First-principles data

compound & symmetry & functional & remark & maximum zone-center phonon frequency (no LO-TO splitting) [cm-1] & measured \\
\hline
URu₂Si₂ & I4/mmm & vdW-DF2 & without LO-TO splitting & 364 & highest zone-centre phonon = 429.1 cm⁻¹ (body-centred tetragonal, single crystal, inelastic neutron scattering) \\
xenotime yttrium orthophosphate & - & GGA-PBEsol & without LO-TO splitting & 1036 & highest zone-centre phonon = 1058 cm⁻¹ (Raman) \\
rubidium cobalt fluoride (RbCoF₃) & Pm3̄m & r2SCAN+D3 & without LO-TO splitting & 395 & highest zone-centre phonon = 372.6 cm⁻¹ (infrared reflectivity fit) \\
K4Nb6O17 & Pna21 & revPBE+D3 & without LO-TO splitting & 901 & - \\
titanium trisulfide (TiS₃) & P2₁/m & revPBE & without LO-TO splitting & 550 & highest zone-centre phonon = 562 cm⁻¹ (298 K, Ag mode, Raman) \\
aluminum nitride (AlN) & - & MS2 & without LO-TO splitting & 733 & AlN (F-43m): highest zone-centre phonon = 646 cm⁻¹ (film, infrared spectroscopic ellipsometry) \\
Ti₂AlC MAX phase & P6₃/mmc & r2SCAN, harmonic & without LO-TO splitting & 650 & - \\
cubic zirconium dioxide & Fm3̄m & PBE+D3 & without LO-TO splitting & 563 & ZrO2 (monoclinic, P21/c): highest zone-centre phonon = 753 cm⁻¹ (powder, Raman spectroscopy) \\
zinc-blende cuprous chloride & F4̄3m & r2SCAN+rVV10 & without LO-TO splitting & 167 & highest zone-centre phonon = 166 cm⁻¹ (4.2 K, inelastic neutron scattering) \\
stibnite antimony sulfide & - & rVV10 & without LO-TO splitting & 312 & - \\
Bi2MnTe4 & R-3m & BEEF-vdW & without LO-TO splitting & 143 & - \\
zinc-blende ZnS & F4̄3m & rev-vdW-DF2 & without LO-TO splitting & 268 & highest zone-centre phonon = 278 cm⁻¹ (at 16 K, by Raman scattering) \\
indium(III) phosphide (InP) & - & PBE+D3 & without LO-TO splitting & 297 & highest zone-centre phonon = 306.9 cm⁻¹ (zinc blende (B3), confocal micro-Raman) \\
pyrochlore La2Hf2O7 & Fd-3m & PET-OMat, harmonic, on a structure that the potential relaxed and DFT didn't & without LO-TO splitting & 735 & highest zone-centre phonon = 755 cm⁻¹ (pyrochlore, powder, highest Raman-active mode, F2g, Raman spectroscopy) \\
monoclinic potassium hexafluoroyttrate & - & r²SCAN & without LO-TO splitting & 464 & - \\
α′-gallium sesquisulfide & Cc & MS2 & without LO-TO splitting & 407 & highest zone-centre phonon = 411 cm⁻¹ (powder, infrared spectroscopy) \\
zincochromite (zinc chromite) & - & revTPSS & without LO-TO splitting & 665 & highest zone-centre phonon = 688 cm⁻¹ (cubic spinel, single crystal, 300 K, Raman scattering) \\
indium(III) nitride (InN) & - & PBE+D3 & without LO-TO splitting & 555 & InN (F-43m): highest zone-centre phonon = 457 cm⁻¹ (film, Raman scattering) \\
zero-dimensional perovskite Cs4PbBr6 & R-3c & MS2 & without LO-TO splitting & 122 & Cs4PbBr6 (R-3c): highest zone-centre phonon = 126 cm⁻¹ (film, Raman spectroscopy) \\
beta-Bi₂Mo₂O₉ & - & PBE+D3 & D3 may have made this false; without LO-TO splitting & 897 & - \\
cesium hexafluorohafnate (Cs₂HfF₆) & P3̄m1 & PET-OMAD, harmonic, on a structure that the potential relaxed and DFT didn't & without LO-TO splitting & 571 & - \\
ilmenite-type cobalt(II) titanate & - & AM05 & without LO-TO splitting & 650 & highest zone-centre phonon = 693 cm⁻¹ (ilmenite, single crystal, 300 K, polarized Raman scattering) \\
chalcopyrite silver thiogallate & - & LAK & without LO-TO splitting & 356 & highest zone-centre phonon = 368 cm⁻¹ (a transverse E mode) \\
rock-salt KBr & Fm-3m & HSE06+D3 & without LO-TO splitting & 127 & KBr (Fm-3m): highest zone-centre phonon = 115 cm⁻¹ (film, far-infrared transmission) \\
monoclinic CuO & C2/c & rev-vdW-DF2 & without LO-TO splitting & 525 & highest zone-centre phonon = 633.5 cm⁻¹ (monoclinic tenorite, powder, in situ Raman) \\
anatase (titania) & - & PBE+D3 & without LO-TO splitting & 612 & highest zone-centre phonon = 639 cm⁻¹ (anatase, powder, Raman) \\
tausonite (STO) & - & revPBE & without LO-TO splitting & 495 & highest zone-centre phonon = 546.1 cm⁻¹ (cubic perovskite, single crystal, 300 K, FTIR reflectivity) \\
B1 strontium sulphide & - & vdW-DF2 & without LO-TO splitting & 173 & zone-centre TO phonon = 185 cm⁻¹ \\
Na2Ti3O7 & P21/m & vdW-DF3-opt2 & without LO-TO splitting & 886 & - \\
rock-salt strontium selenide & Fm3̄m & PBE+D3 & without LO-TO splitting & 138 & zone-centre TO phonon = 141 cm⁻¹ \\
magnesium silicide (Mg₂Si) & Fm3̄m & revPBE & without LO-TO splitting & 266 & highest zone-centre phonon = 267 cm⁻¹ (at 300 K) \\
perovskite yttrium orthoferrite & - & HSEsol & without LO-TO splitting & 682 & - \\